First-principles data

Formula & Symmetry & Case & Theory & Remark & Result & measured \\
\hline
monoclinic Fe3 Mn2 & No. 12 & - & PBE & - & total magnetic moment per atom 1.7 μB per atom & - \\
trigonal C2 Na2 Pt1 & No. 164 & - & HSE06@PBE & - & calculated energy gap 1.0 eV & - \\
cubic In & No. 225 & - & CHGNet 0.3.0 (machine-learned potential) & - & V/N 28 Å³ per atom & In (I4/mmm): volume 26.02 Å³/atom (diffraction) \\
IrWO5 & Amm2 & - & PBE & doubtful: it includes the strain energy of another functional's geometry & formation energy from the elements -1.4 eV per atom & - \\
trigonal ordered In$_{0.75}$Ga$_{0.25}$P & No. 156 & uniaxial strain ∥ [1$\bar{1}$00]: +1% & PBEsol & - & V/N 24 Å³ per atom & - \\
monoclinic Ag7 Ca1 Hf1 Hg3 & No. 6 & - & PBEsol & - & DOS within ~0.4 eV of E$_{F}$ 0.428 states/eV per atom & - \\
cubic Br6 Cs2 Pb1 Sn1 & No. 225 & uniaxial strain ∥ [001]: +1.6% & r2SCAN & - & crystallographic density D$_{x}$ 4.319 g/cm3; average nearest-neighbor distance ⟨d$_{NN}$⟩ 3.171 Å; minimum distance from Cs to its nearest neighbors 4.151 Å; distance from Cs to its farthest first-shell neighbor 4.188 Å; average transverse strain -0.197 % & - \\
TiMoTe4 & P2/m & - & rev-vdW-DF2 & - & crystallographic density D$_{x}$ 7.097 g/cm3; average nearest-neighbor distance ⟨d$_{NN}$⟩ 2.751 Å; lattice parameter a 6.317 Å; b 3.647 Å; unit-cell parameter c 6.644 Å; angle between the a and c axes of the conventional cell 90.35 deg & - \\
CaMgOS & Pmmm & - & MACE-MPA-0 (machine-learned potential) & - & lowest optical-branch frequency at the BZ center (negative for an imaginary mode) -192.7 cm-1 & - \\
hexagonal Ti5 Zr1 & No. 187 & uniaxial strain ∥ [11$\bar{2}$0]: +3% & PBEsol & - & unit-cell parameter c 14.00 Å; crystallographic density D$_{x}$ 5.137 g/cm3; average nearest-neighbor distance ⟨d$_{NN}$⟩ 2.822 Å; minimum distance from Ti to its nearest neighbors 2.793 Å; distance from Ti to its farthest first-shell neighbor 3.087 Å; average transverse strain -1.066 % & - \\
Al8Te2Se3S3 & Cm & - & r2SCAN+D3(BJ) & - & average of the 4 shortest interatomic distances from the Al site 2.480 Å & - \\
MoSSe & P-3m1 & +3% uniaxial strain along [0001] & GFN1-xTB (tight binding) & doubtful: it relaxed to a cell whose proportions differ from the given one's by over 8% & calculated energy gap 1.0 eV & MoSSe (P3m1): band gap 1.96 eV (film, 1 layer, 13 K, scanning tunnelling spectroscopy) \\
tetragonal In1 Sb1 & No. 129 & - & optB88-vdW & - & V/N 29 Å³ per atom & In1 Sb1 (F-43m): volume 33.85 Å³/atom (diffraction) \\
monoclinic Ag1 Au1 Pd2 & No. 12 & - & PET-OMat-S (machine-learned potential) & - & V/N 16 Å³ per atom & - \\
rhombohedral Bi1 O3 Sc1 & No. 161 & biaxially strained by -1% in the (0001) plane & PBEsol & - & lattice parameter a 5.652 Å; unit-cell parameter c 14.43 Å; crystallographic density D$_{x}$ 7.535 g/cm3; average nearest-neighbor distance ⟨d$_{NN}$⟩ 2.098 Å; distance from Bi to its farthest first-shell neighbor 2.442 Å; ε$_{zz}$ (z normal to the (0001) plane) 0.929 % & - \\
orthorhombic ordered MoS$_{0.5}$Se$_{1.5}$ & No. 31 & biaxially strained by -2.4% in the (001) plane & rev-vdW-DF2 & - & calculated E$_{g}$ (direct) 1.032 eV & - \\